WP (P63/mmc) / PET-MAD-S 1.6 (machine-learned potential) / volume per atom: 15 Å^3/atom [experiment: WP (Pnma): volume 14.39 Å³/atom (diffraction)]
LaGa2 (P6/mmm) / DFT-PBEsol / volume per atom: 23 Å^3/atom [experiment: volume 23.71 Å³/atom (diffraction)]